Na2SeO in P31m, #157 by DFT-PBE => calculated Eg^dir 1.179 eV
PdTaNbS6, 2D sheet, +1% biaxial strain in its plane by optB86b-vdW => density of states N(E) averaged over approximately EF ± 0.2 eV 0.167 states/eV per atom
LaBiGa2O6 in P4/mmm, at 3 GPa by DFT-PBE => calculated energy gap 2.61 eV
Pb2MgMoO6 in I4/m, -2% biaxial strain in the (001) plane by DFT-PBE => mean atomic volume 12.7 Å³/atom
Pt2CoPdGe2Si2 in Pm by DFT-PBEsol => average of the 6 shortest interatomic distances from the Co site 2.380 angstrom
BiP in F-43m, #216 by MACE-MPA-0 (machine-learned potential) => mean atomic volume 34.0 Å³/atom
t-ZrO2, -4.5% biaxial strain in the (100) plane by DFT-PBE => unit-cell edge length c 5.043 angstrom, density 6.243 g cm⁻³, average distance from each atom to its closest neighbor 2.084 angstrom, d_min(O–first shell) 2.057 angstrom, maximum distance from O to its first-shell neighbors 2.137 angstrom, εzz (z normal to the (100) plane) 3.714 %; vs experiment: unstrained ZrO2 (tetragonal, P42/nmc): a = 3.64, c = 5.27 Å (high-temperature form), density 6.1 g/cm³
LiWO2 in R-3m, #166 by r²SCAN+rVV10 (remark: doubtful: it includes the strain energy of another functional's geometry) => formation enthalpy -1.96 eV per atom
Cu3Te2 in P4mm, +4.5% biaxial strain in the (001) plane, other dimensions held by PET-OMat-S (machine-learned potential) => energy difference ΔE with respect to the unstrained lattice 31.82 meV/atom, mean biaxial stress (tension positive) 5.113 GPa
ordered GaAs0.25Sb0.75 in Amm2, #38, Amm2 order with 42% unlike pairs by MACE-MPA-0 (machine-learned potential) => relative energy E_rel (reference: Pmm2 ordering) 3.967 meV/atom
Ba3ZrTi2O9 in P-3m1, #164, +1.5% shear strain between [0001] and [1-100] by DFT-PBEsol => average distance from each atom to its closest neighbor 2.153 angstrom, d_min(Ba–first shell) 2.821 angstrom, maximum distance from Ba to its first-shell neighbors 2.921 angstrom
antifluorite Be2Si by DFT-PBEsol => density of states N(E) averaged over approximately EF ± 0.2 eV 0.140 states/eV per atom
MgPd6Au in P4/mmm, #123 by DFT-PBEsol => calculated energy gap 0.00 eV
InGaSnO5 in P2/m, #10 by DFT-PBEsol (remark: doubtful: it includes the strain energy of another functional's geometry) => formation enthalpy -1.74 eV per atom
Rb2KBiF6 in Fm-3m by DFT-PBEsol => mean atomic volume 21.2 Å³/atom; vs experiment: volume 20.56 Å³/atom (diffraction)
TiSiC2 in R3m, #160 by PET-MAD-S 1.6+D3(BJ) (machine-learned potential) => lowest zone-centre optic mode frequency (negative when imaginary) 197.6 cm⁻¹